Q: What does r2SCAN+U give for SrEuI4 (P2/m, #10)?
A: The θCW is 0.93 K.

Q: What does r²SCAN give for tetragonal La4310?
A: The θCW is 315 K.

Task: estimate the r²SCAN result for tetragonal iron chromite.
Answer: θCW -323 K
In the lab, FeCr2O4 (spinel, Fd-3m) shows a Curie-Weiss temperature of -400 K.

Q: What does r2SCAN+U give for BaEuMgSb2 (Cmc21)?
A: The θCW is 1.3 K.

Task: estimate the r2SCAN+U result for Sr2FeGaO5 (Cmc21, #36).
Answer: θCW -76 K

Q: What does r²SCAN give for MoCrFe (Imma, #74)?
A: The θCW is -92 K.

Task: estimate the r²SCAN result for Ti3Rh (Immm, #71).
Answer: θCW 8.8 K

Task: estimate the r2SCAN+U result for EuCu2Ge2 (I4/mmm, #139).
Answer: θCW -39 K
Measurements on it find a Curie-Weiss temperature of -20 K.

Q: What does r²SCAN give for YCo2NiB (P4/mmm, #123)?
A: The θCW is -267 K.

Q: What does r²SCAN give for Hf3MnAl3Si2 (P-62m, #189) (remark: With all its spins parallel, the crystal lies 39 meV per spin above this order in r2SCAN, which is far less than in the model. So its spins don't follow the model, and none of these values can be relied on)?
A: The θCW is -301 K.

Task: estimate the r2SCAN+U result for EuIn2 (P63/mmc, #194).
Answer: θCW -1.8 K

Task: estimate the r²SCAN result for La2VN3 (Immm, #71).
Answer: θCW -79 K

Q: What does r²SCAN give for ScCrN2 (R-3m, #166)?
A: The θCW is -542 K.

Q: What does r²SCAN give for VO2Te (C2/m, #12)?
A: The θCW is 174 K.

Task: estimate the r²SCAN result for Zr2CoSi (Amm2, #38).
Answer: θCW -144 K

Q: What does r²SCAN give for Mn2CrO6 (P-31m, #162)?
A: The θCW is -148 K.

Task: estimate the r2SCAN+U result for LiEuP3O9 (P-1, #2).
Answer: θCW -0.091 K

Task: estimate the r²SCAN result for Sc2HfZr4Ti (P4/mmm, #123).
Answer: θCW -271 K

Task: estimate the r²SCAN result for NiSbO2 (R-3m, #166).
Answer: θCW 14 K

Q: What does r²SCAN give for HfCr2Ga4 (I4/mmm)?
A: The θCW is -609 K.

Q: What does r²SCAN give for BaCo2S3 (Cmcm, #63)?
A: The θCW is -764 K.

Q: What does r²SCAN give for LaFeGaAl2 (P4/mmm)?
A: The θCW is -76 K.

Task: estimate the r²SCAN result for Bi2Fe2O7 (Fd-3m, #227).
Answer: θCW -48 K

Task: estimate the r²SCAN result for HgVSbI6 (P312, #149).
Answer: θCW 41 K

Task: estimate the r²SCAN result for Ti2VNiIr2Al2 (P-4m2, #115).
Answer: θCW -246 K

Q: What does r²SCAN give for LaMnFeP2 (I-4m2)?
A: The θCW is -362 K.

Task: estimate the r²SCAN result for Ti2Mn3Ge (R-3m, #166).
Answer: θCW -706 K

Task: estimate the r²SCAN result for Li4OsTcO6 (C2, #5).
Answer: θCW -57 K

Q: What does r2SCAN+U give for EuRhGe3 (I4mm, #107)?
A: The θCW is -24 K.
As measured, it has a Curie-Weiss temperature of -7 K (in the basal plane, with the field along [100], from the magnetic susceptibility, on a single crystal).

Task: estimate the r²SCAN result for CuPt2RhO6 (Cmmm, #65).
Answer: θCW 83 K

Q: What does r²SCAN give for Ac3ZnFe2O9 (P-3m1, #164)?
A: The θCW is 226 K.

Q: What does r²SCAN give for SrSc4 (I4/mmm, #139) (remark: With all its spins parallel, the crystal lies 63 meV per spin above this order in r2SCAN, which is far more than in the model. So its spins don't follow the model, and none of these values can be relied on)?
A: The θCW is 340 K.